{"compound": "Y6In2GaP3", "space_group": "C2/m", "system": "-0.5% biaxial strain in the (010) plane", "method": "r²SCAN", "lattice parameter a [Å]": 6.759, "unit-cell parameter b [Å]": 11.80, "unit cell dimension c [Å]": 8.001, "theoretical density [g/cm^3]": 5.020, "average nearest-neighbor distance ⟨d_NN⟩ [Å]": 2.863, "smallest first-neighbour distance of yttrium [Å]": 2.756}
{"compound": "KRhF6", "space_group": "R-3, No. 148", "system": "under 10 GPa", "observed": "KRhF6 (R-3) at ambient pressure: a = 7.46 Å (powder XRD)", "method": "r²SCAN", "lattice parameter a [Å]": 6.908, "unit cell dimension c [Å]": 6.664, "theoretical density [g/cm^3]": 4.630, "average nearest-neighbor distance ⟨d_NN⟩ [Å]": 1.949, "smallest first-neighbour distance of rhodium [Å]": 1.854, "longest center-to-vertex distance in the Rh coordination polyhedron [Å]": 1.854}
{"compound": "CrGe", "space_group": "P213, No. 198", "observed": "a = 4.789 Å (FeSi type (B20))", "method": "r²SCAN", "lattice parameter a [Å]": 4.809, "theoretical density [g/cm^3]": 7.443, "average nearest-neighbor distance ⟨d_NN⟩ [Å]": 2.467, "smallest first-neighbour distance of germanium [Å]": 2.467, "longest center-to-vertex distance in the Ge coordination polyhedron [Å]": 2.980}
{"compound": "rhombohedral WS2", "system": "-0.8% uniaxial deformation along [1-100]", "observed": "unstrained WS2 (3R, R3m): a = 3.16, c = 18.45 Å, density = 7.73 g/cm³", "method": "HSE06+D3", "lattice parameter a [Å]": 3.127, "unit cell dimension c [Å]": 18.95, "theoretical density [g/cm^3]": 7.658, "average nearest-neighbor distance ⟨d_NN⟩ [Å]": 2.385, "smallest first-neighbour distance of sulfur [Å]": 2.385, "longest center-to-vertex distance in the S coordination polyhedron [Å]": 2.391}
{"compound": "LaYMo2N6", "space_group": "Amm2", "system": "-1.5% biaxial strain in the (010) plane", "method": "r²SCAN", "lattice parameter a [Å]": 6.069, "unit-cell parameter b [Å]": 3.527, "unit cell dimension c [Å]": 13.20, "theoretical density [g/cm^3]": 5.921, "average nearest-neighbor distance ⟨d_NN⟩ [Å]": 1.957, "smallest first-neighbour distance of yttrium [Å]": 2.413}
{"compound": "zinc-blende MgTe", "observed": "a = 6.42 Å (zincblende); MgTe (wurtzite, P63mc): density = 3.85 g/cm³", "method": "r²SCAN", "lattice parameter a [Å]": 6.465, "theoretical density [g/cm^3]": 3.733, "average nearest-neighbor distance ⟨d_NN⟩ [Å]": 2.800, "smallest first-neighbour distance of tellurium [Å]": 2.800, "longest center-to-vertex distance in the Te coordination polyhedron [Å]": 2.800}
{"compound": "TaNbN", "space_group": "P-3m1, No. 164", "method": "r²SCAN", "lattice parameter a [Å]": 3.099, "unit cell dimension c [Å]": 9.741, "theoretical density [g/cm^3]": 11.80, "average nearest-neighbor distance ⟨d_NN⟩ [Å]": 2.173}
{"compound": "Ti6Mn3TlIn2", "space_group": "Cmmm, No. 65", "method": "r²SCAN", "lattice parameter a [Å]": 4.346, "unit-cell parameter b [Å]": 13.04, "unit cell dimension c [Å]": 6.789, "theoretical density [g/cm^3]": 7.649, "average nearest-neighbor distance ⟨d_NN⟩ [Å]": 2.667}